Computed values

1. Ba₂UNiO₆ in Fm-3m, No. 225: MACE-MPA-0 (machine-learned potential) volume 15.1 Å³ per atom
2. BaMgCu in P4/nmm, No. 129, (001) biaxial strain, ε = +2%: DFT-r2SCAN volume 30.3 Å³ per atom
3. CaGe2O5 in P-1, at 12 GPa: PET-OMat-S+D3(BJ) (machine-learned potential) volume 10.6 Å³ per atom; vs observed: CaGe2O5 (P-1) at ambient pressure: volume 11.35 Å³/atom (diffraction)
4. Lu₃PbC in Pm-3m, No. 221: PET-OMat-S (machine-learned potential) volume 21.9 Å³ per atom
5. CoNi2Ge in P4/mmm: DFT-PBEsol volume 10.9 Å³ per atom
6. Ga₄Si₂TeSe in I-4, No. 82: DFT-PBEsol volume 24.6 Å³ per atom
7. Zr2Nb2AlGa in P4/nmm: MACE-MPA-0 (machine-learned potential) volume 19.5 Å³ per atom
8. Ca₄ZnO₅ in I4, No. 79, (001) biaxial strain, ε = +0.5%: DFT-HSE06 volume 13.2 Å³ per atom
9. Hf3Si2GeN8 in Cm, at 10 GPa: DFT-r2SCAN volume 10.5 Å³ per atom
10. PtCu in C2, No. 5, (100) biaxial strain, ε = -3.6%: DFT-r2SCAN volume 13.1 Å³ per atom
11. CaTl2Se2O8 in R-3m: SOGGA volume 15.4 Å³ per atom
12. tin ditelluride in P6₃mc, No. 186: rev-vdW-DF2 volume 31.4 Å³ per atom
13. La2WO6 in Pmn21, -0.75% biaxial strain in the (001) plane: optB88-vdW volume 15.1 Å³ per atom; vs observed: unstrained La2WO6 (Pmn21): volume 15.04 Å³/atom (298 K, diffraction)
14. hafnium pentatelluride in Cmcm, No. 63, -4.5% strain applied along the [100] axis: PET-MAD-S 1.6+D3(BJ) (machine-learned potential) volume 32.3 Å³ per atom; vs observed: unstrained HfTe5 (Cmcm): volume 32.95 Å³/atom (diffraction)
15. In₂Ti₂O₇ in C2/m, No. 12, (001) biaxial strain, ε = -1%: DFT-HSE06 volume 13.5 Å³ per atom
16. Ga₆TeSe₂S₃ in P3m1, No. 156, +1.5% strain applied along the [1-100] axis: rev-vdW-DF2 volume 24.4 Å³ per atom
17. VRuCoPd in Pmmm, No. 47: DFT-PBEsol volume 12.5 Å³ per atom
18. Co4PtNi in P-6m2: PET-OMat-S (machine-learned potential) volume 11.9 Å³ per atom
19. high quartz (silica), +1.2% strain applied along the [0001] axis: DFT-r2SCAN volume 13.7 Å³ per atom; vs observed: unstrained SiO2 (P6222): volume 13.23 Å³/atom (diffraction)
20. VZnGa in P6₃/mmc, No. 194: DFT-r2SCAN (remark: doubtful) volume 14.3 Å³ per atom
21. Ba₃Mg₃In₂Ga in P-62m, No. 189, (11-20) biaxial strain, ε = +1%: DFT-PBEsol volume 31.4 Å³ per atom
22. Y₃Ni₂Hg₃ in P-62m, No. 189: DFT-PBEsol volume 20.7 Å³ per atom
23. CrHfF₆ in I4/mmm, No. 139, external pressure of 6 GPa: SevenNet-0 (machine-learned potential) volume 16.5 Å³ per atom
24. ZrTiSnS₆ in R3, No. 146: PET-MAD-S 1.6+D3(BJ) (machine-learned potential) volume 21.7 Å³ per atom
25. MgPt₄PdSb in P4/mmm, No. 123: DFT-r2SCAN volume 16.9 Å³ per atom
26. barium zirconate in I4/mcm, No. 140: DFT-PBEsol volume 14.6 Å³ per atom; vs observed: BaZrO3 (Pm-3m): volume 14.73 Å³/atom (diffraction)
27. C₈H₉NSe in P-1, No. 2, external pressure of 0.5 GPa: rVV10 volume 9.9 Å³ per atom
28. PdGeS₂Se in C2/m, No. 12, (010) biaxial strain, ε = +0.75%: rev-vdW-DF2 volume 22.8 Å³ per atom
29. Ni₆In₂SnSb in P-6m2, No. 187: DFT-r2SCAN volume 15.4 Å³ per atom
30. Cd₂Sn₂ZnSe₅ in R3m, No. 160, external pressure of 3 GPa: DFT-r2SCAN volume 22.7 Å³ per atom
31. Na₂InBiI₆ in R3, No. 146: PET-OMat-S (machine-learned potential) volume 43.5 Å³ per atom
32. CrFe5Ni in R3m: DFT-PBEsol volume 10.4 Å³ per atom